First-principles data

formula  space group  case  experimental value  functional  remark  result
Li2AgP  P63/mmc  -  -  revPBE  -  density of states within about 0.2 eV of the Fermi level 0.060 states/eV per atom
H-phase Ti2CS  -  pressure: 8 GPa  -  revTPSS  -  density of states within about 0.2 eV of the Fermi level 0.238 states/eV per atom
osbornite (titanium nitride)  -  +1.5% (110) biaxial strain, out-of-plane dimension fixed  -  RPBE  -  density of states within about 0.2 eV of the Fermi level 0.445 states/eV per atom; mean Fermi velocity 6.754 10⁵ m/s
Ba2SbNbO6  Pmm2, no. 25  -  -  PBE  -  density of states within about 0.2 eV of the Fermi level 0.127 states/eV per atom
Ta2AsP  Imm2, no. 44  +1.5% [010] uniaxial strain  -  PBE  doubtful: the average over energy may be far from the value at the Fermi level itself, and can even change the other way  density of states within about 0.2 eV of the Fermi level 0.141 states/eV per atom
VCr3C4  Pmmm, no. 47  same cell size and shape as VCr3N4  -  PBE  -  density of states within about 0.2 eV of the Fermi level 0.923 states/eV per atom; spin polarisation near the Fermi level 43.93 %; largest spin moment on one atom 1.254 μB
Ti2WNiSi4  Pm, no. 6  under biaxial strain of +1.2% in the (001) plane  -  PBE  -  density of states within about 0.2 eV of the Fermi level 0.507 states/eV per atom
Li2CuBi  Fm-3m, no. 225  pressure: 4 GPa  -  LDA  -  density of states within about 0.2 eV of the Fermi level 0.310 states/eV per atom; mean Fermi velocity 7.680 10⁵ m/s
WReO6  P4/mmm  on the lattice of WMoO6  -  PBEsol  -  density of states within about 0.2 eV of the Fermi level 0.168 states/eV per atom
Pd2InSb  Pmn21  -  -  PBEsol  -  density of states within about 0.2 eV of the Fermi level 0.270 states/eV per atom
fcc iron  Fm-3m, no. 225  -  Young's modulus = 120 GPa (austenite (fcc), 1185 K, dynamic technique), C44 = 77 GPa (γ (fcc), single crystal, 1428 K, adiabatic, approximate); Fe (α bcc, Im-3m): shear modulus = 82 GPa  PBE  not the ground state  density of states within about 0.2 eV of the Fermi level 1.482 states/eV per atom; mean Fermi velocity 3.761 10⁵ m/s; spin polarisation near the Fermi level 13.28 %; shear modulus (Hill average) 141.0 GPa; Young's modulus (Hill average) 346.1 GPa; elastic constant C44 184.3 GPa
rock-salt ZrN  Fm-3m  -  shear modulus = 153 GPa (rock salt, average shear modulus), Young's modulus = 392 GPa (polycrystal, sound velocity), C11 = 471 GPa (295 K, neutron scattering), C12 = 88 GPa (rock salt)  PBE  -  density of states within about 0.2 eV of the Fermi level 0.338 states/eV per atom; mean Fermi velocity 10.14 10⁵ m/s; shear modulus (Hill average) 149.2 GPa; Young's modulus (Hill average) 373.3 GPa; elastic constant C11 525.6 GPa; elastic constant C12 111.9 GPa
Cs2RbAgF6  Fm-3m, no. 225  -  -  r2SCAN  -  density of states within about 0.2 eV of the Fermi level 1.001 states/eV per atom
PtAl5  P4/mmm  on the lattice of NiAl5  -  PBE  -  density of states within about 0.2 eV of the Fermi level 0.381 states/eV per atom; Drude plasma energy (mean over directions) 7.344 eV; Drude plasma energy (in the basal plane) 8.066 eV; Drude plasma energy (along c) 5.628 eV; resistivity times mean free path, ρλ (mean over directions) 9.019 10⁻¹⁶ Ω m²; resistivity times mean free path, ρλ (in the basal plane) 7.707 10⁻¹⁶ Ω m²
MoAl3  I4/mmm  -  -  RPBE  -  density of states within about 0.2 eV of the Fermi level 0.787 states/eV per atom; mean Fermi velocity 3.019 10⁵ m/s
MnFePd2  I-4m2, no. 119  -  -  PBE  -  density of states within about 0.2 eV of the Fermi level 0.660 states/eV per atom; mean Fermi velocity 3.258 10⁵ m/s; spin polarisation near the Fermi level 44.21 %; largest spin moment on one atom 3.688 μB
YTiSi  P4/nmm, no. 129  -  -  PBE  -  density of states within about 0.2 eV of the Fermi level 0.939 states/eV per atom; spin polarisation near the Fermi level -10.32 %; largest spin moment on one atom 0.237 μB
CuAu3  Pm-3m  -  -  rSCAN  doubtful  density of states within about 0.2 eV of the Fermi level 0.307 states/eV per atom; mean Fermi velocity 8.965 10⁵ m/s
PdCuSn8  C222, no. 21  +2.4% [100] uniaxial strain  -  PBE  -  density of states within about 0.2 eV of the Fermi level 0.425 states/eV per atom; uniaxial stress, positive in tension 0.989 GPa
Sn3C2Ge  I-4m2, no. 119  -  -  PBEsol  doubtful  density of states within about 0.2 eV of the Fermi level 0.108 states/eV per atom
MgCu2-type lanthanum dialuminide  -  -  -  PBEsol+D3(BJ)+SOC  -  density of states within about 0.2 eV of the Fermi level 0.625 states/eV per atom
Mo2CrN3  P-3m1  at 1.5 GPa  -  PBE  -  density of states within about 0.2 eV of the Fermi level 0.613 states/eV per atom; spin polarisation near the Fermi level 31.73 %; largest spin moment on one atom 2.365 μB
Nb4C3  R-3m, no. 166  -  -  PBE  -  density of states within about 0.2 eV of the Fermi level 0.387 states/eV per atom
TiCrO2Cl2  Pmm2, no. 25  -  -  LDA  -  density of states within about 0.2 eV of the Fermi level 0.614 states/eV per atom; spin polarisation near the Fermi level 94.54 %; largest spin moment on one atom 3.056 μB
Mn6Cd2CN  P4/mmm  -  -  PBE  -  density of states within about 0.2 eV of the Fermi level 0.699 states/eV per atom; spin polarisation near the Fermi level -24.44 %; largest spin moment on one atom 3.146 μB
ZrCl3 (zirconium trichloride)  P6_3/mcm, no. 193  under biaxial strain of -1.2% in the (10-10) plane  -  LDA  doubtful: the average over energy may be far from the value at the Fermi level itself, and can even change the other way  density of states within about 0.2 eV of the Fermi level 0.358 states/eV per atom
TaWCN  R3m, no. 160  -  -  LDA  -  density of states within about 0.2 eV of the Fermi level 0.320 states/eV per atom; mean Fermi velocity 6.692 10⁵ m/s
TiSnS3Se  -  two-dimensional structure  -  PBEsol+SOC  -  density of states within about 0.2 eV of the Fermi level 0.188 states/eV per atom
FeSe (iron selenide)  P4/nmm, no. 129  -  -  r2SCAN+rVV10  doubtful  density of states within about 0.2 eV of the Fermi level 0.666 states/eV per atom; mean Fermi velocity 2.631 10⁵ m/s
VSiC2  P6_3mc, no. 186  -  -  PBEsol  -  density of states within about 0.2 eV of the Fermi level 0.495 states/eV per atom
SiC (silicon carbide)  P6_3/mmc, no. 194  -  -  rSCAN  -  density of states within about 0.2 eV of the Fermi level 0.094 states/eV per atom
ReSSe  -  two-dimensional structure  -  PBE  -  density of states within about 0.2 eV of the Fermi level 0.540 states/eV per atom; mean in-plane Young's modulus of the sheet 67.59 N/m